First-principles data

Experiment gives PbZrO3 (orthorhombic (I), Pbam) a bulk modulus of 154 GPa (K0' fixed at 4, Birch-Murnaghan fit, X-ray diffraction). We ran vdW-DF on cubic PbZrO3 (Pm-3m) and found that its bulk modulus is 146 GPa. In experiments on unstrained AgNO2 (Imm2), the volume is 14.10 Å³/atom (diffraction). We ran r²SCAN+D4 on AgNO2 (silver nitrite) (No. 44) (uniaxial strain ε = +2.4% along [100]) and found that its volume is 13.1 Å³/atom. When MgCaNH (No. 109) ((100) in-plane biaxial strain of -1.5%) is calculated with r²SCAN0, the computed smallest direct gap is 3.727 eV. In experiments on GeHfO4 (I41/a), the volume is 10.34 Å³/atom (diffraction). We ran SevenNet-0 (machine-learned potential) on GeHfO4 (P-3m1) (P3m1 order with 25% unlike pairs) and found that its volume is 25.4 Å³/atom.